Q: What does DFT (r2SCAN) give for Ba2CaPbTe4 in P2/m?
A: The cell volume per atom is 39 Å3/atom.

Task: estimate the PET-OMAD-S (machine-learned potential) result for tetragonal RbLiCdTe2 in I-4m2.
Answer: cell volume per atom 31 Å3/atom

Task: estimate the optB88-vdW result for RbAgAsCl6 in C2.
Answer: cell volume per atom 30 Å3/atom

Task: estimate the DFT (PBEsol) result for MgGa5 in R32.
Answer: cell volume per atom 18 Å3/atom

Task: estimate the Hartree-Fock result for γ-Ge3N4 in Fd-3m (-1% uniaxial strain along [001]).
Answer: cell volume per atom 10 Å3/atom

Q: What does PET-OMat-S (machine-learned potential) give for Nb3W2Al in P4/mmm?
A: The cell volume per atom is 17 Å3/atom.

Q: What does hybrid DFT (HSE06) give for CaCd2ZnSe4 in R3m (at 1 GPa)?
A: The cell volume per atom is 28 Å3/atom.

Task: estimate the SCAN result for monoclinic ZrTaMoSi6 in P2.
Answer: cell volume per atom 15 Å3/atom

Task: estimate the PBEsol+D3(BJ) result for orthorhombic Cd2HgZnS4 in Pmm2.
Answer: cell volume per atom 23 Å3/atom

Q: What does r2SCAN+SOC give for tetragonal W4RhAl5 in P4/m?
A: The cell volume per atom is 15 Å3/atom.

Task: estimate the hybrid DFT (HSE06) result for CaB2ZrS3O3 in P1.
Answer: cell volume per atom 15 Å3/atom

Q: What does DFT (PBEsol) give for MgZnO2 in P-3m1 (-0.5% uniaxial strain along [0001])?
A: The cell volume per atom is 10 Å3/atom.

Task: estimate the PET-OMat-S+D3(BJ) (machine-learned potential) result for Na2LiTaS4 in P-42m (-1% uniaxial strain along [100]).
Answer: cell volume per atom 34 Å3/atom

Q: What does DFT (PBEsol) give for monoclinic K2SnCd2Te4 in C2/m?
A: The cell volume per atom is 34 Å3/atom.

Q: What does DFT (PBEsol) give for Mo2RuIr5Al4 in I4/mmm (-1.6% uniaxial strain along [100])?
A: The cell volume per atom is 14 Å3/atom.

Q: What does rVV10 give for rhombohedral Ta2W2O11 in R-3m?
A: The cell volume per atom is 16 Å3/atom.

Q: What does r2SCAN+SOC give for hexagonal W2GeC in P6_3/mmc?
A: The cell volume per atom is 13 Å3/atom.

Q: What does r2SCAN-L give for tetragonal KAg2SbSe4 in I-42m?
A: The cell volume per atom is 29 Å3/atom.

Task: estimate the DFT (r2SCAN) result for GaAl5N6 in P3m1.
Answer: cell volume per atom 11 Å3/atom

Q: What does DFT (PBEsol) give for monoclinic Ag2Zn2TeO6 in C2/m (under 8 GPa pressure)?
A: The cell volume per atom is 12 Å3/atom.

Q: What does MACE-MPA-0 (machine-learned potential) give for orthorhombic La2AlGe in Amm2?
A: The cell volume per atom is 28 Å3/atom.

Q: What does BEEF-vdW give for cubic Mg2LiAg in Fm-3m?
A: The cell volume per atom is 19 Å3/atom.

Q: What does HSEsol give for cubic MgScAu2 in Fm-3m?
A: The cell volume per atom is 18 Å3/atom.

Q: What does DFT-LDA give for stannite Cu2ZnSiTe4 in I-42m?
A: The cell volume per atom is 26 Å3/atom.

Task: estimate the hybrid DFT (HSE06) result for rhombohedral CaMnF6 in R-3 (under biaxial strain of +1.5% in the (0001) plane) (remark: doubtful: two programs disagree under PBEsol).
Answer: cell volume per atom 16 Å3/atom

Task: estimate the r2SCAN+rVV10 result for rhombohedral Sn2Hg2SeTe3 in R3m.
Answer: cell volume per atom 28 Å3/atom

Task: estimate the DFT (PBEsol) result for rhombohedral KNa2LaI6 in R3 (under biaxial strain of +1.5% in the (0001) plane).
Answer: cell volume per atom 43 Å3/atom

Q: What does MACE-MPA-0 (machine-learned potential) give for spinel CdIn2O4 in Fd-3m?
A: The cell volume per atom is 14 Å3/atom.
Experimentally, it has a volume of 13.75 Å³/atom (diffraction).

Q: What does hybrid DFT (HSE06) give for cubic NiZrF6 in Fm-3m (under biaxial strain of -1.5% in the (001) plane)?
A: The cell volume per atom is 16 Å3/atom.

Q: What does DFT-LDA give for rhombohedral Zn3Ga2Se6 in R3 (ε_[0001] = -1%, uniaxial)?
A: The cell volume per atom is 22 Å3/atom.

Task: estimate the hybrid DFT (HSE06) result for orthorhombic ScNi4Pb in Cmmm.
Answer: cell volume per atom 15 Å3/atom

Task: estimate the DFT (r2SCAN) result for monoclinic Cd2Sn2As2BiSb in C2 (under 1 GPa pressure).
Answer: cell volume per atom 32 Å3/atom